Computed values

Within DFT-PBE, orthorhombic PdSe$_{2}$ is found to have an atomic volume of 24.9 A^3/atom. In the lab, it shows a volume of 21.20 Å³/atom (diffraction).
Within DFT-r2SCAN, Heusler Ru$_{2}$TiSn is found to have an atomic volume of 15.3 A^3/atom.